First-principles data

Compound & Symmetry & System & lab value & Method & Remark & Result \\
\hline
C14H16Cu2N8S4 & P-1 & at 2 GPa & - & DFT-LDA & doubtful: the gap is so narrow that the bands may be crossed or inverted & calculated E$_{g}$ 0.1 eV \\
Zr$_{5}$Mo$_{2}$ & I4/mmm & - & - & HSE06 hybrid DFT & - & calculated E$_{g}$ 0.0 eV \\
SrPtPb & P2$_{1}$3 & - & - & BEEF-vdW & - & N(E) within ~0.4 eV of E$_{F}$ 0.595 states/eV per atom \\
Nb$_{6}$Au$_{7}$ & R-3m & - & - & HSE03 & - & calculated E$_{g}$ 0.0 eV \\
ilmenite-type lithium metaniobate & - & uniaxial strain ∥ [1-100]: +0.75% & unstrained LiNbO3 (R3c): band gap = 4.09 eV (UV absorption edge) & GW (G0W0@HSE06) & - & calculated E$_{g}$ 6.4 eV \\
Ca$_{3}$GeO$_{5}$ & P-43m & - & - & RS-DDH & - & calculated E$_{g}$^dir 5.105 eV \\
Pd$_{9}$Ni$_{2}$Au & P4/mmm & - & - & DFT-LDA & - & net magnetization 0.3 μB per atom \\
Cs$_{2}$Rb$_{2}$NiPdSe$_{4}$ & Pmm2 & - & - & PET-OMat-S (machine-learned potential) & - & modulus of rigidity (Hill average) 10.62 GPa; Young's modulus E in the Hill approximation 28.10 GPa; Voigt-Reuss-Hill Poisson ratio ν$_{VRH}$ 0.322; polycrystalline longitudinal sound velocity 2.885 km s⁻¹; aggregate shear-wave velocity V$_{S}$ 1.477 km s⁻¹; Debye temperature derived from elastic moduli 156.3 K \\